crystal, symmetry, functional, ΔE_f [eV/atom], measured
titanium(IV) oxybromide, "Imm2, #44", r2SCAN meta-GGA, -2.00, -
NbS2F2, "P-1, #2", r2SCAN+D4, -2.06, -
GdMn2H6, F-43m, r2SCAN meta-GGA, -0.35, -
double perovskite Ba2MgWO6, Fm-3m, HSE06 hybrid DFT, -2.79, -
Ca3SnO, "R-3m, #166", HSE06 hybrid DFT, -1.66, -
CaY4Si3, "P-31m, #162", r2SCAN meta-GGA, -0.73, -
Zr5GaSn3, "P6_3/mcm, #193", r2SCAN meta-GGA, -0.72, -
BaNbO2N, P4mm, r2SCAN+rVV10, -2.59, -
CaLa2AlN, P4/mmm, r2SCAN meta-GGA, -0.84, -
ZnB2N2, "P-3m1, #164", DFT (PBEsol), -1.02, -
Ge2P2S6, P3, r2SCAN+D4, -0.20, -
CdReCO6, "P-1, #2", r2SCAN meta-GGA, -1.53, -
KCuF2, "I-42m, #121", r2SCAN meta-GGA, -2.06, -
orthorhombic perovskite iron titanium trioxide, -, r2SCAN+U, -2.53, FeTiO3 (R-3): formation enthalpy = -1207.1 kJ/mol (298 K)
ScBC, "P6_3/mmc, #194", r2SCAN+rVV10, -0.69, -
L12 FePd3, "Pm-3m, #221", r2SCAN meta-GGA, -0.16, formation enthalpy = -63.99 kJ/mol (high-temperature direct synthesis calorimetry)